Calculated properties

compound, space group, system, measured, theory, remark, result
SnSiO4, #164, -, -, MACE-MPA-0+D3(BJ) (machine-learned potential), -, stiffness matrix element C44 1.39 GPa; Hill-averaged Poisson ratio 0.440
GaAlO3, #161, -, "GaAlO3 (alloy, R-3c): band gap 6.45 eV (film, XPS energy-loss onset)", DFT (r2SCAN), -, calculated band-gap energy 4.74 eV
In2GaSb2Bi, #8, -, -, DFT-PBE, -, formation energy per atom -0.08 eV atom⁻¹
α-Mg3Sb2, -, +0.8% uniaxial strain parallel to [0001], unstrained Mg3Sb2 (P-3m1): volume 26.18 Å³/atom (diffraction), DFT (LDA), -, mean atomic volume 25.1 Å³ per atom
Li2NbSe2, #115, (001) plane strained biaxially by +2.4%, -, DFT (r2SCAN), -, a-axis lattice constant 4.270 Å; unit-cell edge length c 5.761 Å; density 4.186 g/cm³; average nearest-neighbor distance 2.571 Å; minimum first-shell distance around Li 2.600 Å; longest Li–X distance (X = first-shell neighbor) 2.600 Å
InGa3N4, #6, -1% uniaxial strain parallel to [010], -, SCAN, -, mean atomic volume 12.3 Å³ per atom
VWN2Se2, P4/mmm, +3% biaxial strain in the (001) plane, -, PBE+D3(BJ), -, maximum site-projected spin moment 1.110 Bohr magnetons; E_strained − E_unstrained 42.55 meV/atom; avg. in-plane stress (+ = tension) 15.35 GPa
SiGeO4, Cmmm, on the lattice of TiGeO4, -, DFT-PBE, doubtful, static εr 84.2